Calculated properties

HSE06 gives Cd₄SiSe₆ (Cc, No. 9) a volume per atom of 27.0 A^3/atom. As measured, Cd4SiSe6 (Cc) has a volume of 25.83 Å³/atom (diffraction).
r2SCAN gives G-phase Ni₁₆V₆Si₇ a maximum local magnetic moment of 1.79 μ_B, a saturation magnetization of 0.12 T, a magnitude of the spin polarization at the Fermi level of 4 % and an energy change from FM to the most stable non-FM ordering of -30 meV per magnetic atom.
HSE06 with spin-orbit coupling where it matters, at 300 K gives bromellite (BeO) a HSE06 electron DOS mass of 0.59 m₀.
r2SCAN gives the (10-11) surface of Rb2Pt(IO3)6 (R-3) an energy of adsorption of H₂O at a metal or metalloid ion site of -0.78 eV, an energy of adsorption of CO at a metal or metalloid ion site of -0.18 eV and a cation-site adsorption energy of CO relative to that of H₂O of 0.60 eV.
RPBE predicts that the (211) surface plane of Y-Mg-Rh-In compound YMgRhIn₃ (Pmma, No. 51) (remark: on (211), next to Rh) has a dissociative adsorption barrier of gas-phase CH₄ (RPBE) of 1.005 eV and a CH₄ dissociation TS energy (RPBE) of 1.00 eV.
r2SCAN+rVV10 predicts that the (001) surface of Zr2CoSi2 (C2/m) has a surface energy σ of 2.26 J/m².
the study of adsorption in HSE06+D4 (starting from r2SCAN's structures) gives SnGe₃O₈(011) (Immm, No. 71) an energy of adsorption of hydrogen from D4-corrected HSE06 of 0.076 eV.
r2SCAN gives the (110) surface plane of yttrium nickel gallium germanide (Y₂NiGaGe₅) (Amm2, No. 38) (ISPIN = 1) an E_vac − EF of 3.93 eV.